DFT results

formula  symmetry  case  theory  result  expt.
tetragonal Ru3Ge  I-4  -  r²SCAN  net moment 0.00 μB per atom  -
rhombohedral LiY2ZrON3  R3m  -  r2SCAN+rVV10  energy of formation -2.19 eV per atom  -
orthorhombic Cs2V2Te2S  Cmmm  -  r2SCAN+rVV10  largest atomic moment 2.30 μB; magnetisation 0.00 T; lead of parallel spins over the best other order -171 meV per magnetic atom  -
monoclinic ordered K0.5Na0.5TiTe2  P2/c  -  r²SCAN  density 4.82 g/cm³; energy above competing phases 22 meV/atom; cohesive energy 3.55 eV/atom  -
orthorhombic LiV2O4  Imma  -  r2SCAN+U  spin polarisation of a current along its best direction 0.00 %; largest altermagnetic splitting 0.00 eV; mean altermagnetic splitting 0.000 eV  -
orthorhombic PdGeAs2  Pmc21  -  r2SCAN+rVV10  energy of formation -0.25 eV per atom  -
orthorhombic SnGeS3  Pnma  (101) facet  r2SCAN+rVV10  surface energy 0.23 J/m²  -
TiNiGe  Pnma  -  r²SCAN  net moment 0.00 μB per atom  -
MgNi3P2  Amm2  -  r²SCAN  net moment 0.00 μB per atom  -
triclinic Ag2Zn3SiAs4  P-1  -  r2SCAN+rVV10  density 5.99 g/cm³; cohesive energy 2.95 eV/atom; states at Fermi level 0.298 per eV per atom  -
Ni2SnRuO6  C2  -  r2SCAN+U+rVV10  energy of formation -1.31 eV per atom  -
monoclinic BaIn2ZrSe6  C2/c  -  r²SCAN  theoretical band gap 1.49 eV  -
rock-salt gallium mononitride  Fm-3m  -  r²SCAN  net moment 0.00 μB per atom  -
cubic La12Ni7  Im-3  -  r²SCAN  energy of formation -0.18 eV per atom  -
triclinic nitrogen(IV) oxide (NO2)  P-1  -  rev-vdW-DF2  volume 12.9 Å³ per atom  NO2 (P21/c): volume = 13.54 Å³/atom (228 K, diffraction)
rhombohedral NaAl(CO3)2  R-3  -  r²SCAN  bulk modulus 81 GPa  -